Q: What does GGA-PBEsol give for baryte (BaSO4)?
A: The electronic dielectric constant is 2.93.

Task: estimate the GGA-PBEsol result for Na2Zn3(SeO3)4 (C2/c).
Answer: formation enthalpy -1.2 eV per atom

Task: estimate the AM05 result for CsCdInTe3 (C2/c, #15).
Answer: formation enthalpy -0.6 eV per atom

Q: What does optB86b-vdW give for TlBiS2 (R-3m)?
A: The cell volume per atom is 27 Å³ per atom.
Experiment gives TlBiS2 (R-3m) a volume of 26.59 Å³/atom (295 K, diffraction).